Calculated properties

formula & space group & system & theory & cell volume per atom [Å3/atom] & experimental value \\
\hline
Ga4CO4 & I-4 & +0.5% uniaxial strain along [110] & PBEsol & 13.0 & - \\
B$_{2}$PSb & R3m, rhombohedral & - & r2SCAN+SOC & 14.8 & - \\
MoTiS$_{2}$Te$_{2}$ & P3m1, trigonal & - & HSE06+D3(BJ) & 20.5 & - \\
Pb$_{2}$SrCs$_{2}$Se$_{4}$ & C2/m, monoclinic & -1.5% biaxial strain in the (001) plane & r2SCAN+rVV10 & 35.1 & - \\
GeSi$_{7}$ & P-4m2, tetragonal & +1.5% biaxial strain in the (001) plane & LDA & 20.4 & - \\
ZnRu$_{2}$W & Fm-3m, cubic & at 2.5 GPa & HSE06 & 13.8 & - \\
BiCoS & Pmn2$_{1}$, orthorhombic & - & HSE06 & 18.1 & - \\
MoNb & Imma, orthorhombic & - & r²SCAN & 16.6 & - \\
PtV$_{7}$ & I4/mmm, tetragonal & - & HSE06 & 13.1 & - \\
InSc$_{3}$Hf$_{5}$ & Fmm2, orthorhombic & - & PBEsol & 21.8 & - \\
PbCd$_{2}$STe$_{2}$ & P3m1, trigonal & - & MS-PBEl & 35.3 & - \\
V$_{8}$SeS$_{3}$ & I4mm, tetragonal & - & rVV10 & 15.3 & - \\
Pt$_{2}$P$_{3}$N & P2$_{1}$, monoclinic & - & r²SCAN & 14.2 & - \\
BiSc$_{4}$Sb$_{3}$ & Cmmm, orthorhombic & - & AM05 & 24.9 & - \\
TiGeO4 & I-4m2 & -3.6% biaxial strain in the (110) plane & rigid-ion Morse (force field) & 10.3 & - \\
fluorite-type CoSi2 & Fm-3m & -2% uniaxial strain along [111] & HSE06 & 12.3 & unstrained CoSi2 (Fm-3m): volume = 12.87 Å³/atom (diffraction) \\
Zn3SeTe2 & P63mc & - & WC & 26.0 & - \\
GaTlCu$_{2}$Se$_{4}$ & I-4, tetragonal & - & r²SCAN & 23.7 & - \\
NaN3 & R-3m & - & r²SCAN & 14.2 & - \\
In$_{2}$Au$_{2}$TeSe$_{3}$ & P1, triclinic & - & LDA & 25.2 & - \\
ZrNH & F-43m, cubic & - & LDA & 10.1 & - \\
Hf2TiSSe5 & P3m1 & - & rVV10 & 24.2 & - \\
Al$_{2}$SrS$_{4}$ & I422, tetragonal & -1.6% biaxial strain in the (110) plane & r2SCAN+D3(BJ) & 22.6 & - \\
In$_{2}$V$_{3}$TiHf$_{2}$C$_{2}$ & Fmmm, orthorhombic & - & SevenNet-0 (machine-learned potential) & 15.3 & - \\